[PET-OMat-S (machine-learned potential)] ZrNbCN in P4/mmm: volume = 11.9 Å³/atom
[PET-OMat-S (machine-learned potential)] Ga₃AlAs₃P in Pm, no. 6: volume = 23.0 Å³/atom
[DFT (PBEsol)] rutile TiO₂: volume = 10.4 Å³/atom [experimental value: volume = 10.40 Å³/atom (diffraction)]
[DFT (PBEsol)] Si₄C₃Ge in Amm2, no. 38, -1% uniaxial strain along [001]: volume = 12.5 Å³/atom
[PET-MAD-S 1.6 (machine-learned potential)] Ta₂VN₃ in P6̄m2, no. 187: volume = 10.1 Å³/atom
[DFT (PBE)] Ni3Pd3Sn2 in Pm: volume = 14.8 Å³/atom
[PW91] fluorite-type NiSi₂: volume = 13.5 Å³/atom [experimental value: volume = 13.17 Å³/atom (diffraction)]
[MACE-MPA-0 (machine-learned potential)] TaTiO₄ in P2₁/c, no. 14: volume = 10.5 Å³/atom